| Compound | Symmetry | System | Theory | Remark | Result | experiment |
|---|---|---|---|---|---|---|
| AgPd8Zn2 | #12 | neutral Pd-site vacancy (site 2 of 4), 33 atoms/cell | r²SCAN+SOC | - | mean density of states in a window of roughly ±0.4 eV centred on EF 0.762 states/eV per atom | - |
| ZnSiO3 | Pnma | In substituting for Si, 25% In | LDA | doubtful: the moment doesn't fit the electron count, so bands are partly filled on this k-mesh | net μ_spin per cell 0.735 μB; maximum site-projected spin moment 0.112 μB | - |
| ordered ZnGa2Se2.5S1.5 | #6 | - | r²SCAN+D3(BJ) | doubtful: it includes the strain energy of another functional's geometry | energy relative to the composition-weighted average of ZnGa2Se4 and ZnGa2S4 in their R3m forms 3.562 meV per atom | - |
| IrV9 | #12 | - | r²SCAN+SOC | - | V/N 13.2 A^3/atom | - |
| Cu2InSb | #26 | - | PBEsol | - | compression modulus 86 GPa | - |
| C2InSSc4 | #187 | (11-20) face, t_film = 6.7 Å | HSE06 | - | WF 3.11 eV | - |
| AuCaInMg | #36 | (110) face, t_film = 8.2 Å | LDA | - | WF 3.80 eV | - |
| AsCaPt | #187 | (11-20) face, t_film = 4.2 Å | MVS | - | mean density of states in a window of roughly ±0.2 eV centred on EF 0.616 states/eV per atom | - |
| KBaSb | P63/mmc | - | PBEsol | - | isotropic shear modulus μ (Hill approximation) 14.46 GPa; VRH Young's modulus 36.37 GPa; elastic stiffness c11 45.66 GPa; elastic stiffness c12 24.81 GPa; elastic stiffness c13 9.23 GPa | - |
| BaAgZn2 | R-3m | - | optB88-vdW | doubtful: it includes the strain energy of another functional's geometry | enthalpy of formation -0.24 eV/atom | - |
| CuGaY2 | #225 | - | HSE06 | doubtful: it includes the strain energy of another functional's geometry | enthalpy of formation -0.51 eV/atom | - |
| Zr3Ti4As4 | Immm | Ge substituting for As (8-fold site), 12.5% Ge | HSE06 | - | mean density of states in a window of roughly ±0.4 eV centred on EF 0.453 states/eV per atom | - |
| Cl2HRb3 | - | (11-20) slab, thickness ≈ 9 Å, indexed as {110} in the underlying cubic cell, Cs substituted for the outermost Rb | HSE06 | - | ionisation energy 4.35 eV | - |
| Al2As3B | #44 | (010) face, t_film = 11.4 Å | HSE06 | - | γ_surf 1.04 J/m^2 | - |
| AuAg4Al | Cmmm | (010) surface, 12.5 Å film | r²SCAN+SOC | - | mean density of states in a window of roughly ±0.2 eV centred on EF 0.305 states/eV per atom | - |
| L12 Pd3Ti | - | - | LDA | - | mean density of states in a window of roughly ±0.2 eV centred on EF 0.652 states/eV per atom; average vF 1.941 10⁵ m/s | - |
| AuHfIn | #187 | (11-20) face, t_film = 4.7 Å | r2SCAN | - | γ_surf 1.12 J/m^2 | - |
| GaNbO4 | I41md | (110) surface, 7.0 Å film | HSE06 | - | theoretical electronic band gap 4.60 eV | - |
| AuLaSi3Y | #69 | Cd substitutional on Au, 1 out of 4 | r²SCAN+SOC | - | mean density of states in a window of roughly ±0.4 eV centred on EF 0.332 states/eV per atom | - |
| ordered Ga0.4Al0.6N | #119 | Sn substitutional on Al (site 1 of 2), 1 out of 15 | HSE06 | - | theoretical largest eigenvalue gap in the neighborhood of the Fermi level 3.657 eV; theoretical occupied-unoccupied gap 0.000 eV | Ga0.4Al0.6N (alloy, P63mc): band gap = 5.0 eV (film, 10 K, band-edge photoluminescence peak) |
| Al4Cd3PtSr2 | #115 | - | PBEsol | - | V/N 22.3 A^3/atom | - |
| ordered Rh7Si0.5Ge0.5 | #42 | - | r²SCAN+rVV10 | - | mean density of states in a window of roughly ±0.4 eV centred on EF 1.233 states/eV per atom | - |
| KO3RbSn2 | #166 | - | r2SCAN | - | effective mass of electrons 0.31 m₀ | - |
| CaGaRh2Si | #129 | (100) face, t_film = 4.1 Å | HSE06 | - | mean density of states in a window of roughly ±0.2 eV centred on EF 0.503 states/eV per atom | - |